Compound; Space group; System; Functional; Remark; Result; measured
LaInS2; R-3m; -1.5% biaxial strain in the (0001) plane; HSE; -; "lattice constant a 4.182 angstrom; c lattice constant 22.61 angstrom; theoretical density 4.624 g cm⁻³; mean nearest-neighbour distance 2.977 angstrom; min. S–1NN distance 2.882 angstrom; largest S–ligand distance in the first coordination shell 3.263 angstrom"; -
cubic WCo3; Pm-3n, #223; no spin; r²SCAN; -; "DOS near E_F (about ±0.2 eV) 2.147 states/eV per atom; ΔE vs. the FM-initialized calculation 253.6 meV per Co atom"; -
nitronium nitrate (N2O5); -; -; HSE06+D3; -; volume per atom 12 A^3/atom; volume = 11.89 Å³/atom (diffraction)
trigonal MgLaNi2Bi2; P-3m1, #164; -; LDA; -; DOS near E_F (about ±0.2 eV) 0.607 states/eV per atom; -
GeSi6C; Amm2; -0.75% uniaxial strain along [001]; MVS; -; computed energy band gap 0.0 eV; -
tetragonal CrOF2; P4/mmm, #123; -; r2SCAN+SOC; not the ground state; magnetic moment 0.5 μ_B/atom; -
rhombohedral CdZn4Se4Te; R3m, #160; +2% biaxial strain in the (0001) plane, other dimensions held; HSE; -; computed energy band gap 0.7 eV; -
tetragonal ordered FeSn0.5Si0.5; P4/mmm, #123; on the lattice of Fe2GaSi; GGA-PBEsol; -; "C13 296.9 GPa; C33 525.5 GPa; C44 154.0 GPa; Hill-averaged Poisson ratio 0.327; polycrystalline P-wave velocity 7.502 km s⁻¹; speed of sound (shear waves, polycrystal) 3.801 km s⁻¹"; -
Pb2LiCuS2F2; P-4m2; -2.4% biaxial strain in the (001) plane; HSE; -; (001) out-of-plane strain 2.532 %; -
tetragonal SnSe; I4/m, #87; -1.6% biaxial strain in the (001) plane; HSE; -; "lattice constant a 11.67 angstrom; c lattice constant 3.944 angstrom; theoretical density 4.888 g cm⁻³; mean nearest-neighbour distance 2.705 angstrom; min. Se–1NN distance 2.705 angstrom; largest Se–ligand distance in the first coordination shell 3.223 angstrom"; unstrained SnSe (orthorhombic distorted rock salt, Pnma): density = 6.18 g/cm³ (300 K)
anti-ThCr2Si2-type Dy2BiO2; -; -; GGA-PBEsol; -; magnetic moment 2.0 μ_B/atom; -
hexagonal Gd3MgCd12; P-6m2, #187; -; HSE; doubtful: it includes the strain energy of another functional's geometry; E_form -0.2 eV per atom; -
wurtzite AlN; -; +1.5% shear strain between [1-100] and [11-20]; HSE06+BSE; -; BSE refractive index at 589 nm 2.226; unstrained AlN (P63mc): refractive index = 2.15 (at 413.3 nm)
tetragonal NaCoC4O4; I-4m2, #119; -; HSE; -; E_form -0.7 eV per atom; -
hexagonal Nb3Pt2; P63/mmc, #194; -; HSE; -; DOS near E_F (about ±0.2 eV) 0.633 states/eV per atom; -
Mn2AlB2 MAB phase; -; +1% uniaxial strain along [001]; GGA-PBEsol; -; "largest Mn–ligand distance in the first coordination shell 2.161 angstrom; average transverse strain -0.173 %"; -
orthorhombic Ge2Si2C; Imm2, #44; -3.6% biaxial strain in the (100) plane, other dimensions held; r²SCAN; -; "DOS near E_F (about ±0.2 eV) 0.047 states/eV per atom; strain energy 39.53 meV per atom; ⟨σ_∥⟩ (tension positive) -11.13 GPa"; -
InPSTe2; Imm2; -; r²SCAN; doubtful; DOS near E_F (about ±0.2 eV) 0.377 states/eV per atom; -
rhombohedral CsIF6; R-3m, #166; -; mBJ; -; "threshold energy for strong absorption (10 per micrometer) 4.802 eV; reflectivity at 589 nm 4.516 %; index of refraction n for 589 nm light 1.540; extinction coefficient at 589 nm 0.000; index of refraction n for 193 nm light 1.179; extinction coefficient at 193 nm 0.000"; -
Cs2ZnCl3F2; Amm2; +0.5% uniaxial strain along [010]; r²SCAN; -; volume per atom 27 A^3/atom; -
trigonal TaNb6WC4; P3m1, #156; -0.5% biaxial strain in the (0001) plane; r2SCAN-L; -; DOS near E_F (about ±0.4 eV) 0.413 states/eV per atom; -
tetragonal Fe2CoNi9; P4/mmm, #123; -; MEAM (force field); -; K_0 188 GPa; -
orthorhombic MnInSi; Pnma, #62; -; GGA-PBEsol; -; K_0 110 GPa; -
cubic MgMnRh2; Fm-3m, #225; on the lattice of MgTaRh2; PET-OMat-S (machine-learned potential); -; "polycrystalline P-wave velocity 4.277 km s⁻¹; speed of sound (shear waves, polycrystal) 2.341 km s⁻¹; elastic-constant Debye temperature T_D 311.2 K"; -